Simulation summary

monoclinic Bi2 Pb1 Te4 (No. 12) | LDA | calculated band gap 0.56 eV [experimental value: Bi2 Pb1 Te4 (R-3m): band gap = 0.23 eV (an indirect gap, at 17 K, by angle-resolved photoemission, on a single crystal)]
rhombohedral Bi1 Sc1 Te3 (No. 160), 2D slab, thickness of 2 layers | HSE06+D3 | calculated band gap 0.64 eV
In1 Sc1 Zr1, (100) surface slab, approx. thickness 8 Å, Pb instead of the outermost In | TASK | calculated band gap 0.00 eV
tetragonal Mn3 Ni2 Re3 Si8 Y4 (No. 121) | HSE06 | calculated band gap 0.00 eV
ScPo (P63/mmc), (11-20) surface, 8.0 Å film | HSE06 | calculated band gap 0.29 eV
monoclinic Al2 O7 Si2 (No. 12) | HSE06 | calculated band gap 7.35 eV
BaAg2SiSe2Te2 (Fmm2), (110) surface, 3.6 Å film | HISS | calculated band gap 2.73 eV
cubic Ba1 Cr1 Nb1 O6 Sr1 (No. 216) | DD-r2SCANH (remark: not the ground state) | calculated band gap 3.70 eV
monoclinic Au1 Rb1 S2 Se1 (No. 15) | WC | calculated band gap 1.49 eV
orthorhombic Ge1 N4 O2 Sn1 Ti8 (No. 44) | PBEsol+DMFT | calculated band gap 0.00 eV
tetragonal Cd4 Hg1 S1 Te4 (No. 82) | r2SCANh | calculated band gap 1.36 eV
orthorhombic Cl5 Cs1 F1 Tc1 Tl1 (No. 44) | optB88-vdW | calculated band gap 0.00 eV
TiMoC2 (R-3m) | N12-SX | calculated band gap 0.00 eV
cubic Ga1 In1 N1 Ni6 (No. 216) | HSE06 | calculated band gap 0.00 eV
Mo6MnFeAl4C4 (Cm) | PBEsol | calculated band gap 0.00 eV
orthorhombic Rh7 Si1 (No. 25) | AM05 | calculated band gap 0.00 eV
(001) orthorhombic Ba1 Ge1 Ni1 surface (No. 64), 15.4 Å slab | r2SCAN+rVV10 | calculated band gap 0.00 eV
monoclinic Ge2 P1 Sb3 Zn2 (No. 5) | r²SCAN | calculated band gap 0.43 eV
tetragonal As4 Hg2 Si1 Sn1 (No. 82) | HSE06 | calculated band gap 0.00 eV
(110) tetragonal In1 Zn1 Zr2 surface (No. 123), 4.3 Å slab | HSE06 | calculated band gap 0.00 eV
(110) tetragonal Co2 Fe1 Pt1 surface (No. 99), 3.7 Å slab | r²SCAN | calculated band gap 0.00 eV
tetragonal O6 Ru1 Sr2 Ti1 (No. 123) | HSE12s (remark: doubtful: a missing or small moment may come from starting with too little spin, or none) | calculated band gap 0.00 eV
tetragonal Cl4 Cs2 I2 Ir1 (No. 139) | PBEsol | calculated band gap 0.00 eV
(100) monoclinic Co5 Cr1 surface (No. 12), 3.7 Å slab | PBEsol+DMFT | calculated band gap 0.00 eV
La2AuGe (Fm-3m) | HSE06 | calculated band gap 0.00 eV
(001) orthorhombic In2 Pd1 Zr1 surface (No. 63), 13.9 Å slab | PBEsol | calculated band gap 0.00 eV
(110) tetragonal Rh1 W1 surface (No. 123), 11.6 Å slab | LDA | calculated band gap 0.00 eV [experimental value: bulk Rh1 W1 (phase not stated): band gap = 0 eV (a metal, no gap)]
(100) monoclinic Ag1 La8 Sn2 surface (No. 12), 9.4 Å slab | HSE06 | calculated band gap 0.00 eV
monoclinic Pb6 S2 Se1 Te3 (No. 12) | HSE06 | calculated band gap 1.02 eV
orthorhombic C4 Hf5 N1 (No. 71) | HSE06 | calculated band gap 0.00 eV
orthorhombic As1 Ba2 P1 Ru2 (No. 74) | r²SCAN | calculated band gap 0.00 eV
orthorhombic Cr1 In2 O8 Te1 (No. 65) | r2SCAN+rVV10 | calculated band gap 0.31 eV